Calculated properties

Y₃Au₃Sb₄ (space group I4̄3d), (211)-oriented surface, terminated by Au over Sb, from the bulk band edges; r²SCAN; ionization potential: 5.18 eV
Zr3Pd4 (space group R-3), (14-50) surface, ending in Pd over Zr; r²SCAN; work function: 3.99 eV
SrGaTaO5 (space group C2/c), O vacancy, site 8f at 0.2 0.44 0.91; HSE06 (remark: further charges may be stable); transition level above valence band (+2/0): 3.42 eV; transition level below conduction band (+2/0): 1.80 eV
ordered Si₀.₅Ge₀.₅ (space group F4̄3m), interstitial Co diffusion, ordered zinc-blende, charge state +1, unpaired electrons: 2; HSE06; migration barrier (in all three dimensions): 0.76 eV
wurtzite gallium(III) nitride (space group P6₃mc), Be_{Ga}-Mg_{Ga} pair; HSE06; net spin moment (charge -1): 1 μB; net spin moment (charge -2): 0 μB
Rb₂TbYO₄ (space group P3̄m1), Mg_{Tb}; r2SCAN with HSE06 band edges (remark: 4f levels left out); transition level above valence band (0/-1): 1.32 eV; transition level below conduction band (0/-1): 3.99 eV
Cu₂SiS₃ (space group Cmc2₁), Cuᵢ, in the growth that favours it most; r2SCAN with HSE06 band edges; formation energy with Fermi level at valence band top (charge +1): 0.59 eV; formation energy with Fermi level at valence band top (charge -1): 3.68 eV
C2H6O6P2Pu (space group P21/c); HSE06; calculated layer band gap: 3.22 eV
VSiO(PO4)2 (space group P4/ncc); r2SCAN+U; volume: 12.0 Å³ per atom [expt.: volume 12.02 Å³/atom (diffraction)]
Cd₃BeS₄ (space group I4̄2m), (001)-oriented surface, terminated by a half-occupied layer of Cd over 2 S, from the bulk band edges; r²SCAN; ionization potential: 5.72 eV
BaSr₄Au₂O₈ (space group I4/mmm), La_{Sr}; r2SCAN with HSE06 band edges (remark: further charges may be stable); unpaired electrons (charge +1): 0.00; unpaired electrons (charge 0): 1
Al₁₁O₁₅N (space group P1), Hᵢ; r2SCAN with HSE06 band edges (remark: further charges may be stable); transition level above valence band (+1/-1): 4.25 eV; transition level below conduction band (+1/-1): 1.71 eV